Simulation summary

2H-MoTe$_{2}$ (P6$_{3}$/mmc), ε_[1-100] = -1%, uniaxial | r²SCAN+rVV10 | V/N: 25.5 Å³/atom; vs experimental value: unstrained MoTe2 (P63/mmc): volume = 24.96 Å³/atom (diffraction)
CaGa$_{2}$As$_{2}$O$_{7}$ (R32) | hybrid DFT (HSE06) | V/N: 15.4 Å³/atom